Calculations on Ba6S5Te (#12) with HSE06 yield a calculated lowest direct band-gap energy E_dir of 2.947 eV. Calculations on RbAlPH (P63mc) with PET-OMat-S (machine-learned potential) yield a ΔEf of -0.5 eV/atom. With HSE06, we obtain for LuAlTa2O8 (#65) (fixed ScAlTa2O8 cell) a calculated electronic band gap of 4.1 eV. Calculations on epsilon-InSe (P-6m2) with vdW-DF2 (remark: without LO-TO splitting) yield a highest phonon wavenumber at q = 0 (without LO–TO splitting) of 195 cm-1. In experiments on it, the highest zone-centre phonon is 226 cm⁻¹ (Raman scattering).